compound & space group & case & measured & method & volume [Å³/atom] \\
\hline
HfTaNb2N4 & P-6m2, No. 187 & P-6m2 atomic arrangement with 40% mixed pairs & - & r2SCAN & 10.9 \\
ZrTa8AlC6 & P-6m2, No. 187 & under biaxial strain of -0.8% in the (0001) plane & - & PBEsol & 12.9 \\
TaNbO5 & Pm, No. 6 & uniaxial strain ∥ [001]: +1% & - & PET-OMat-S (machine-learned potential) & 14.3 \\
willemite-II silicon nitride & - & uniaxial strain ∥ [001]: +3% & unstrained Si3N4 (P63/m): volume = 10.39 Å³/atom (200 K, diffraction) & non-SCC DFTB (tight binding) & 9.6 \\
SnGe & Imm2 & - & - & GFN1-xTB (tight binding) & 28.5 \\
InGaAl2N4 & P3m1 & +2% uniaxial strain along [0001] & - & PET-MAD-S 1.6 (machine-learned potential) & 12.0 \\
ordered Cd0.5Zn0.5Ge2O5 & Amm2, No. 38 & - & - & PET-OMat-S (machine-learned potential) & 11.8 \\
ordered Sc0.5In0.25Al0.25N & Cmmm, No. 65 & uniaxial strain ∥ [100]: +1% & - & PBE & 11.2 \\
Ta2Nb3VN6 & P3m1, No. 156 & uniaxial strain ∥ [1-100]: +3% & - & PET-MAD-S 1.6 (machine-learned potential) & 10.7 \\
rock-salt lead sulfide & - & - & volume = 26.15 Å³/atom (diffraction) & rSCAN & 26.5 \\
Sc4YN5 & C2/m, No. 12 & - & - & PBEsol & 11.8 \\
tetragonal PbTiO3 & P4mm & - & volume = 12.62 Å³/atom (298 K, diffraction) & SevenNet-0 (machine-learned potential) & 14.3 \\
Ge3Si & R-3m & - & - & PBE & 22.9 \\
manganese phosphorus trisulfide & C2/m, No. 12 & under biaxial strain of -1% in the (001) plane & - & LDA & 18.2 \\
ordered Ge0.25Si0.75O2 & Immm, No. 71 & - & - & r2SCAN & 8.2 \\
In5AlN6 & R3, No. 146 & under biaxial strain of -3.6% in the (0001) plane & - & PET-OMAD-S (machine-learned potential) & 13.9 \\
zirconium monotelluride & P-6m2, No. 187 & - & volume = 23.68 Å³/atom (diffraction) & LDA & 23.0 \\
Pb2AsNbO6 & Pmm2 & - & - & PBEsol & 14.4 \\
gallium(III) telluride & R-3m, No. 166 & - & - & LDA & 25.6 \\
face-centered cubic gold & - & - & volume = 16.88 Å³/atom (293 K, diffraction) & EAM (force field) & 17.9 \\
ordered W0.25Mo0.75Te2 & P-6m2, No. 187 & uniaxial strain ∥ [1-100]: +3% & - & rVV10 & 27.0 \\
Pb2HfRuO6 & P4/mmm, No. 123 & - & - & SevenNet-l3i5 (machine-learned potential) & 13.5 \\
zinc-blende manganese mononitride & - & under biaxial strain of +2% in the (110) plane & - & PET-OMat-S (machine-learned potential) & 10.1 \\
yttrium oxide & R-3c, No. 167 & - & Y2O3 (Ia-3): volume = 14.90 Å³/atom (295 K, diffraction) & PET-MAD-S 1.6 (machine-learned potential) & 14.6 \\